Sc2Ge2Te5 [#8] was studied in r²SCAN, where its hole mass (harmonic mean over directions) equals 0.201 m_e.

Within r²SCAN, Y2Cu4AlGa3 [#38] is found to have a volume of 17.0 Å³/atom.

Within BEEF-vdW, an Al dopant on a vanadium site (Al(V)) in zircon-type YVO4 (1 in 6) (remark: doubtful: it includes the strain energy of another functional's geometry) is found to have a substitution energy of 4.10 eV.

a (100)-oriented orthorhombic inverse perovskite Sr3SiO surface (3.5 Å film) was studied in r²SCAN, where its calculated band gap equals 0.27 eV. As measured, Sr3SiO (Pnma) has an optical gap of 0.84 eV (from a Tauc plot for a direct gap, at room temperature, by diffuse reflectance, on a pressed powder).

Within r²SCAN, Fe2Mn [#164] is found to have a density of states within about 0.4 eV of the Fermi level of 0.876 states/eV per atom, a spin polarisation near the Fermi level of 41.99 % and a largest spin moment on one atom of 2.449 μB.

Within SCAN+rVV10, a (100)-oriented CdSn4Se5 surface [#139] (8.4 Å film) is found to have an ionization energy of 4.97 eV.

Ru2AlP [Cmcm] was studied in GGA-PBEsol, where its formation energy equals -0.64 eV/atom.

Neutral antisite Sc on the Pd sublattice (Sc(Pd)) (14-fold site) in Sc5RhPd4 [#123] (40-atom cell) was studied in r²SCAN, where its mean outward shift of the defect site's first shell of neighbours equals 0.037 Å and its largest shift of a host atom equals 0.230 Å.

Cu substituting for Ta in double perovskite Sr2AlTaO6 [Fm-3m] (14.3% Cu) was studied in HSE, where its calculated widest gap near the Fermi level equals 3.809 eV and its calculated gap between filled and empty levels equals 1.514 eV.

a (11-20)-oriented InAlSbAs surface [#156] (17.3 Å film) was studied in HISS, where its calculated band gap equals 1.44 eV.

Within GGA-PBEsol, a Si dopant on a Ge site (Si(Ge)) (site 4 of 6) in Ge3C4 [#8] (1 in 18) is found to have a density of states within about 0.4 eV of the Fermi level of 0.172 states/eV per atom.

Within OFR2, WN [Pm-3m] is found to have a density of states within about 0.4 eV of the Fermi level of 0.275 states/eV per atom.

Within r2SCAN+SOC, a (110)-oriented Zr2TiAu surface [#123] (4.4 Å film) is found to have a calculated band gap of 0.00 eV.

Within r²SCAN, the (11-20) surface of AuIn2SnBi [P3m1] (9.0 Å film) is found to have a work function of 4.13 eV.

TiCu3 [#221] was studied in EAM (force field), where its volume equals 13.2 Å³/atom.

In3N2P [#146] was studied in CAM-B3LYP, where its calculated widest gap near the Fermi level equals 2.823 eV and its calculated gap between filled and empty levels equals 2.823 eV.

Within r²SCAN, a Si dopant on an Al site (Si(Al)) in TiRuRhAl [#216] (1 in 8) is found to have a lattice constant a of 6.040 Å, a mean distance from the doped site to its 8 nearest neighbours of 2.588 Å and a change in volume per atom of -0.391 %.

Within GGA-PBEsol, a Cs dopant on a Sr site (Cs(Sr)) (site 2 of 2) in Sr3Bi2S4Te2 [#166] (1 in 9) (remark: doubtful: the moment doesn't fit the electron count, so bands are partly filled on this k-mesh) is found to have a calculated widest gap near the Fermi level of 0.849 eV and a calculated gap between filled and empty levels of 0.000 eV.

Within GGA-PBEsol, the (110) surface of ZrW4Mo5 [P4/mmm] (4.5 Å film) is found to have a density of states within about 0.2 eV of the Fermi level of 1.054 states/eV per atom.

Within HSE, KAlSeS [C2] is found to have a median energy of the optical transitions of 7.967 eV and an energy of mixing from KAlS2 and KAlSe2 in the C2/c structure of 3.509 meV/atom.

La4YSn3 [#140] was studied in GGA-PBEsol, where its elastic constant C33 equals 79.38 GPa, its elastic constant C44 equals 17.98 GPa, its Poisson's ratio (Hill average) equals 0.304, its longitudinal speed of sound in a polycrystal equals 3.586 km/s, its transverse speed of sound in a polycrystal equals 1.902 km/s and its elastic Debye temperature equals 203.6 K.

MgCu2SiS4 [Pmn21] was studied in r²SCAN, where its calculated widest gap near the Fermi level equals 2.256 eV and its calculated gap between filled and empty levels equals 2.256 eV. Measurements on MgCu2SiS4 (Pmn21) find a band gap of 3.2 eV (powder, UV/Vis/NIR diffuse reflectance).

Al5P3Sb2 [Imm2] was studied in GGA-PBEsol, where its volume equals 23.5 Å³/atom.

a (010)-oriented PbSn2Te3 surface [#71] (6.3 Å film) was studied in HSE, where its calculated smallest direct gap equals 1.165 eV.